| compound | symmetry | case | measured | theory | result |
|---|---|---|---|---|---|
| orthorhombic sodium tantalate (NaTaO$_3$) | #62 | at 3 GPa | NaTaO3 (Pnma) at ambient pressure: optical gap 4.0 eV (at room temperature, from the onset of optical absorption) | GLLB-SC | calculated E$_g$^dir 4.739 eV |
| trigonal Nb$_3$CrAl$_2$Si$_2$ | #156 | - | - | r²SCAN | lowest zone-centre optic mode frequency (negative when imaginary) 105.0 1/cm |
| tetragonal FePtPdCu | #119 | - | - | MACE-MPA-0 (machine-learned potential) | average volume per atom 13.9 Å³ per atom |
| tetragonal SrCu$_2$Si$_2$ | #139 | at 16 GPa | - | AM05 | D(E) averaged from about 0.2 eV below to about 0.2 eV above E$_F$ 0.301 states/eV per atom |